Volume: calculated and measured

### CaPd5 (P6/mmm)
| source | value | notes |
|---|---|---|
| r²SCAN | 17.9 Å³/atom | calculated |
| PBEsol | 17.48 Å³/atom | calculated |
| LDA | 16.97 Å³/atom | calculated |
| PBE | 18.4 Å³/atom | calculated |
| PET-OMat-S (machine-learned potential) | 18.41 Å³/atom | calculated |
| lab | 16.15 Å³/atom | diffraction |

### C8H7Cl4N2O2 (P21/m)
| source | value | notes |
|---|---|---|
| LDA | 10.76 Å³/atom | calculated |
| rVV10 | 11.73 Å³/atom | calculated |
| HSE06+D3(BJ) | 11.91 Å³/atom | calculated |
| r²SCAN+D3(BJ) | 11.64 Å³/atom | calculated |
| SCAN+rVV10 | 11.28 Å³/atom | calculated |
| lab | 11.99 Å³/atom | 100 K, diffraction |

### C9H6OS (Pc)
| source | value | notes |
|---|---|---|
| r²SCAN+rVV10 | 10.32 Å³/atom | calculated |
| lab | 10.99 Å³/atom | 293 K, diffraction |

### C2H12Cl6N6Sn (C2/c)
| source | value | notes |
|---|---|---|
| r²SCAN+rVV10 | 13.33 Å³/atom | calculated |
| lab | 14.21 Å³/atom | 298 K, diffraction |

### SmAsTe (Pnma)
| source | value | notes |
|---|---|---|
| HSE06+D3 | 24.72 Å³/atom | calculated |
| PBEsol | 25.62 Å³/atom | calculated |
| r²SCAN+rVV10 | 26.12 Å³/atom | calculated |
| r²SCAN | 26.6 Å³/atom | calculated |
| SevenNet-l3i5 (machine-learned potential) | 26.7 Å³/atom | calculated |
| lab | 25.89 Å³/atom | 293 K, diffraction |

### melilite-type Sr2MnGe2OS6
| source | value | notes |
|---|---|---|
| r²SCAN | 23.58 Å³/atom | calculated |
| lab | 23.42 Å³/atom | 293 K, diffraction |

### Li8GeO6 (P63cm)
| source | value | notes |
|---|---|---|
| PET-MAD-S 1.6 (machine-learned potential) | 9.211 Å³/atom | calculated |
| LDA | 8.797 Å³/atom | calculated |
| MACE-MPA-0+D3(BJ) (machine-learned potential) | 9.332 Å³/atom | calculated |
| r²SCAN | 9.23 Å³/atom | calculated |
| PBEsol | 9.296 Å³/atom | calculated |
| lab | 9.37 Å³/atom | diffraction |

### alpha-Rb2Al2O(BO3)2
| source | value | notes |
|---|---|---|
| r²SCAN | 14.91 Å³/atom | calculated |
| lab | 14.91 Å³/atom | 293 K, diffraction |

### (ClF2)(BF4) (P21/c)
| source | value | notes |
|---|---|---|
| r²SCAN+rVV10 | 12.89 Å³/atom | calculated |
| lab | 13.72 Å³/atom | diffraction |

### Rb2VO(P2O7) (P212121)
| source | value | notes |
|---|---|---|
| r²SCAN+U | 16.09 Å³/atom | calculated |
| lab | 16.04 Å³/atom | diffraction |

### Th2Ta2O9 (C2221)
| source | value | notes |
|---|---|---|
| r²SCAN | 12.9 Å³/atom | calculated |
| lab | 12.79 Å³/atom | diffraction |

### C10H16N2O8Pd (P1)
| source | value | notes |
|---|---|---|
| r²SCAN+rVV10 | 8.26 Å³/atom | calculated |
| rVV10 | 8.533 Å³/atom | calculated |
| lab | 8.65 Å³/atom | 200 K, diffraction |

### marrite (AgPbAsS3)
| source | value | notes |
|---|---|---|
| r²SCAN | 23.66 Å³/atom | calculated |
| PET-MAD-S 1.6 (machine-learned potential) | 23.97 Å³/atom | calculated |
| PBEsol | 22.32 Å³/atom | calculated |
| MACE-MPA-0 (machine-learned potential) | 24.73 Å³/atom | calculated |
| HSE06 | 24.11 Å³/atom | calculated |
| lab | 22.90 Å³/atom | diffraction |

### Au2(Se2O5)(SeO3)2 (C2/c)
| source | value | notes |
|---|---|---|
| r²SCAN | 15.32 Å³/atom | calculated |
| r²SCAN+rVV10 | 14.58 Å³/atom | calculated |
| lab | 14.73 Å³/atom | diffraction |

### A-site-ordered perovskite PrCu3Fe4O12
| source | value | notes |
|---|---|---|
| r²SCAN+U | 10.18 Å³/atom | calculated |
| lab | 10.15 Å³/atom | 300 K, diffraction |

### C30H28S2 (P-1)
| source | value | notes |
|---|---|---|
| r²SCAN+rVV10 | 9.5 Å³/atom | calculated |
| lab | 9.23 Å³/atom | 123 K, diffraction |